Computed values

PBEsol gives the (10-11) surface of Fe2O3 (R-3c) (5.8 Å film) a net spin moment of 0.8 Bohr magnetons per atom.
PBE gives CuAuSn (I4/mmm) an a-axis lattice constant of 4.167 Å, a unit cell dimension c of 12.94 Å, a ρ of 11.21 g/cc, a mean nearest-neighbour distance of 2.713 Å and a shortest interatomic distance of 2.681 Å.
HSE06@PBE predicts that Ge2N2O (Cmc21) has a calculated band-gap energy of 4.3 eV.
PBEsol gives P substituting for O in K2NiO2 (I4/mmm) (under -1% of biaxial strain in the (001) plane, 1 in 10) a net spin magnetization integrated over the cell of 9.001 μB and a highest spin moment of any atom of 1.204 μB.
PBE predicts that the (010) surface of TiNbMo2 (Imm2) (4.5 Å film) has a N(E) within ~0.2 eV of EF of 1.376 states/eV per atom.
r2SCAN predicts that a Pb4SnS2Te3(11-20) slab (R-3m) (slab thickness = 4.4 Å) has a CBM depth below vacuum of 3.4 eV.
revPBE predicts that a cubic TiC(0 0 1) slab (slab thickness = 10.7 Å) has a calculated band-gap energy of 0.0 eV.
PBE predicts that the (10-10) surface of L11 PtCu (R-3m) (3.9 Å film) has a mean nearest-neighbour distance of 2.565 Å, a geometric slab thickness excluding atomic radii of 2.528 Å and a shortest interatomic distance of 2.548 Å.
AM05 predicts that a neutral Si antisite on the C site (next to 3 Si and 1 Ti) in TiSiC2 (P63mc) (32-atom simulation cell, with respect to the elemental phases) (remark: doubtful: it includes the strain energy of another functional's geometry) has a formation enthalpy of 1.8 eV.
PBE predicts that a NiAs-type CrSb(11-20) slab (slab thickness = 8.0 Å) has a mean nearest-neighbour distance of 2.694 Å, a geometric slab thickness excluding atomic radii of 6.273 Å and a shortest interatomic distance of 2.680 Å.
PBE+D3(BJ) predicts that a two-dimensional structure of HfSeTe (P3m1) (4 monolayers) has a mean nearest-neighbour distance of 2.736 Å, a vertical height h between the lowest and highest atoms of 22.54 Å and an average interlayer distance d of 6.384 Å.
HSE06 predicts that the (110) surface of zinc-blende CdTe (F-43m) (11.4 Å film) has an ionization potential (IP) of 5.7 eV. Measurements on it find an ionisation energy of 5.78 eV ((110) face).
r2SCAN gives the (0001) surface of hexagonal Na3P (P63/mmc) (8.8 Å film) an ionization potential (IP) of 2.7 eV.
SevenNet-0 (machine-learned potential) gives a rocksalt CdO(0 0 1) slab (slab thickness = 4.7 Å) a surface energy of 0.5 J m-2. Experimentally, CdO (Fm-3m) has a mean surface energy of 0.5 J/m² (rough surface enthalpy from heat of dissolution of powder, heat of solution calorimetry).
rVV10 gives PtMo3Te5Se3 (Pm) a N(E) within ~0.4 eV of EF of 0.340 states/eV per atom.
PBEsol predicts that an Ag2CuIn(11-20) slab (P3m1) (slab thickness = 7.4 Å) has a mean nearest-neighbour distance of 2.638 Å, a geometric slab thickness excluding atomic radii of 6.560 Å and a shortest interatomic distance of 2.446 Å.
RPBE gives the (10-10) surface of MgLiP (P-62m) (11.3 Å film) (remark: doubtful: it includes the strain energy of another functional's geometry) a surface energy of 0.8 J m-2.
PBE predicts that NbWSi4 (C2/m) has a N(E) within ~0.4 eV of EF of 0.262 states/eV per atom.
MACE-MPA-0 (machine-learned potential) gives an orthorhombic Ti3Sn(0 0 1) slab (slab thickness = 9.5 Å) a surface energy of 1.5 J m-2.
PBE gives an Al4PAs2Sb(11-20) slab (P3m1) (slab thickness = 8.2 Å) a surface energy of 0.5 J m-2.
PBEsol predicts that a neutral Al vacancy (4-fold site) in Al4SnO8 (C2/m) (39-atom cell, from the pure elements) has a formation enthalpy of 12.3 eV.
PBEsol predicts that a (11-20)-oriented film of CdZnS2 (film thickness ~8 Å, plane indexed on the ordered lattice, Te replacing the outermost S atoms) has a mean nearest-neighbour distance of 2.372 Å, a vertical height h between the lowest and highest atoms of 7.416 Å and a minimum distance d_min from a substitution site to any atom in the rest of the slab of 2.559 Å.
PET-OMat-S (machine-learned potential) gives a two-dimensional structure of Bi2Sb2TeSe5 an enthalpy of mixing from the two-dimensional end members BiSbTe3 and BiSbSe3 of the same structure type of 19.61 meV per atom.
LDA gives B1 ZrN a N(E) within ~0.2 eV of EF of 0.312 states/eV per atom and an average Fermi velocity of 10.77 10⁵ m/s.